crystal, symmetry, system, functional, remark, result, measured
ordered Sn0.125Si0.875C, "P3m1, no. 156", -2% uniaxial strain along [0001], MACE-MPA-0+D3(BJ) (machine-learned potential), -, volume 11 Å³ per atom, -
LaRu3Sn2, "P6/mmm, no. 191", -, PET-OMat-S (machine-learned potential), -, formation energy -0.2 eV per atom, -
Li2BiNbO6, "Amm2, no. 38", -1.5% uniaxial strain along [010], LAK, -, theoretical band gap 0.7 eV, -
perovskite cesium cadmium fluoride, -, +1% biaxial strain in the (111) plane, HSE06@PBE, -, theoretical smallest direct gap 6.231 eV, -
SrCa2F6, "I4/mmm, no. 139", -1% biaxial strain in the (001) plane, PBE, -, mean electron effective mass 0.57 electron masses, -
TaCoAl4, "R-3m, no. 166", -, TPSS, -, density of states within about 0.2 eV of the Fermi level 0.643 states/eV per atom, -
ordered Al0.75Ga0.25Sb, "P-43m, no. 215", +2% biaxial strain in the (001) plane, PET-OMAD-S (machine-learned potential), -, "energy relative to the unstrained cell 5.443 meV/atom; mean in-plane stress, positive in tension 1.516 GPa", -
In2AlSb3, "C222_1, no. 20", -, PBEsol, -, volume 33 Å³ per atom, -
CsLaS2, "R-3m, no. 166", +1% biaxial strain in the (0001) plane, PET-OMAD-S (machine-learned potential), without LO-TO splitting, highest zone-center phonon frequency 206 cm⁻¹, -
La2Ru3Pt3B4, "P6/mmm, no. 191", -2% biaxial strain in the (10-10) plane, PBEsol, -, "density of states within about 0.4 eV of the Fermi level 0.435 states/eV per atom; energy relative to the unstrained cell 11.67 meV/atom; mean in-plane stress, positive in tension -7.220 GPa", -
zinc chloride, -, isolated sheet, PBE, -, electron affinity 3.4 eV, -
KLaRu2O6, "I-42m, no. 121", "+1.5% biaxial strain in the (001) plane, other dimensions held", PBEsol, -, density of states within about 0.2 eV of the Fermi level 0.684 states/eV per atom; spin polarisation near the Fermi level -16.53 %; largest spin moment on one atom 0.983 μB, -
InGaS2, -, sheet, PBEsol+SOC, doubtful, electron affinity 4.5 eV, -
In3GaAs4, P-43m, -, PBE, -, bulk modulus 51 GPa, -
BaGd2Se4, "Pnma, no. 62", -, PBE+U, -, volume 30 Å³ per atom, -
BaPb2As2O8, "P1, no. 1", -2% biaxial strain in the (010) plane, GLLB-SC, -, mean electron effective mass 0.59 electron masses, -
B1 yttrium nitride, -, -, PBE, -, shear modulus (Hill average) 119.7 GPa; Young's modulus (Hill average) 287.4 GPa; elastic constant C11 311.5 GPa; elastic constant C12 84.60 GPa; elastic constant C44 124.0 GPa, -
orthorhombic tridymite (silica), "C222_1, no. 20", -1.2% biaxial strain in the (001) plane, PBE, without LO-TO splitting, highest zone-center phonon frequency 1222 cm⁻¹, "unstrained SiO2 (rutile (stishovite), P42/mnm): highest zone-centre phonon 967 cm⁻¹ (Raman scattering)"
2H-tungsten diselenide, -, -, PBE0, -, theoretical band gap 2.2 eV, band gap 1.2 eV (2H)
titanium disulfide, "P-3m1, no. 164", -, PBE+D3(BJ), -, density 3.457 g/cm³; mean distance to the nearest neighbour 2.410 Å; lattice constant a 3.360 Å; lattice constant c 5.501 Å; mean distance from the S site to its 3 nearest neighbours 2.410 Å, "density 3.27 g/cm³ (C6), a = 3.4 Å (powder X-ray diffraction)"
Ge2Sc2S5, "P-3m1, no. 164", -, PBE, -, hole mass (harmonic mean over directions) 0.532 m_e, -
IrPtO4, "P-3m1, no. 164", -1.6% biaxial strain in the (0001) plane, PBE+D3(BJ), -, volume 12 Å³ per atom, -
HfZr2RuN2, "Amm2, no. 38", -, PBEsol, -, theoretical band gap 0.0 eV, -
Sr2BiNbO6, "I4/m, no. 87", -, revTPSS, -, hole mass (harmonic mean over directions) 0.406 m_e, -
Nb7Co6, "R-3m, no. 166", -1% biaxial strain in the (0001) plane, PET-MAD-S 1.6 (machine-learned potential), -, volume 14 Å³ per atom, -
InGaAlAs3, "Cm, no. 8", -, PBE, doubtful: it includes the strain energy of another functional's geometry, formation energy -0.3 eV per atom, -
LuCuPI, "P3m1, no. 156", -, revPBE, -, theoretical smallest direct gap 1.683 eV, -
SnPbSi6, P-42m, -, MACE-MPA-0 (machine-learned potential), -, elastic constant C44 31.23 GPa; Poisson's ratio (Hill average) 0.319; longitudinal speed of sound in a polycrystal 4.889 km/s; transverse speed of sound in a polycrystal 2.520 km/s; elastic Debye temperature 289.4 K, -
GeSb2Se2Te2, "R-3m, no. 166", at 4 GPa, PBEsol, -, lattice constant a 4.001 Å; lattice constant c 37.14 Å; density 7.057 g/cm³; mean distance to the nearest neighbour 2.835 Å; shortest distance from Te to its first shell of neighbours 2.829 Å; longest distance from Te to its first shell of neighbours 3.023 Å, -
ordered InGa0.5Al0.5O3, "R3, no. 146", -, PBE, doubtful: it includes the strain energy of another functional's geometry, formation energy -1.9 eV per atom, -
rock-salt cobalt(II) oxide, "Fm-3m, no. 225", -, PBEsol, not the ground state; doubtful, density of states within about 0.2 eV of the Fermi level 1.806 states/eV per atom; elastic constant C11 231.7 GPa; elastic constant C12 166.5 GPa, "C11 256 GPa, C12 145 GPa (298 K)"
Cu2PbPAs, P4mm, -, LDA+SOC, -, density of states within about 0.2 eV of the Fermi level 0.379 states/eV per atom, -